| Crystal | Space group | System | lab value | Method | Remark | Result |
|---|---|---|---|---|---|---|
| LiBa2AuAs2 | P-6m2 | - | - | N12 | without LO-TO splitting | ω_max(Γ) 335 cm^-1 |
| tetragonal Pb2HfTiO6 | P4/mmm | - | - | GW (G0W0 from HSE06) | - | photon energy at which the absorption coefficient reaches 10 μm⁻¹ 4.708 eV; 589 nm reflectivity 17.45 %; refractive index n (λ = 589 nm) 2.435; k (589 nm) 0.000; refractive index n (λ = 193 nm) 2.838; k (193 nm) 1.235 |
| monoclinic Cs2BaPb2Te4 | C2/m | +2.4% shear, axes [001] and [010] | - | DFT-LDA | - | m_e* 0.26 m₀ |
| tetragonal U3Si2C2 | I4/mmm | - | - | r2SCAN meta-GGA | doubtful | V/N 16.5 Å³ per atom |
| monoclinic TaPtS4 | P2/m | - | - | rev-vdW-DF2 | - | V/N 19.8 Å³ per atom |
| trigonal Co2Pt | P-3m1 | +2% equibiaxial strain in (0001), other strain components zero | - | MACE-MPA-0 (machine-learned potential) | - | elastic strain energy 16.93 meV atom⁻¹; mean in-plane normal stress in the tension-positive convention 9.861 GPa |
| PbMn2F6 | P-31m | - | - | r²SCAN+rVV10 | doubtful | directional harmonic mean hole mass ⟨1/m_h*⟩⁻¹ 3.087 m₀ |
| Pt4Ni3 | R3 | spins ferromagnetic | - | r2SCAN meta-GGA | - | E_form -0.08 eV per atom |
| tetragonal Mg2SnSiN4 | I-4 | (001) biaxial strain, ε = -3% | - | G0W0+BSE | - | real part of the complex refractive index at 589 nm with excitonic effects 2.259 |
| 27H-SiC | - | uniaxial strain ∥ [11-20]: +0.5% | unstrained SiC (24-layer polytype, R3m): volume = 10.37 Å³/atom (diffraction) | r²SCAN+D4 | - | V/N 10.3 Å³ per atom |
| trigonal PtSnMoS6 | P3m1 | - | - | MS-PBEl | doubtful: it includes the strain energy of another functional's geometry | E_form -0.30 eV per atom |
| trigonal VWS3Se | P3m1 | 6 GPa | - | DFT-LDA | - | magnetization M 0.02 μ_B/atom |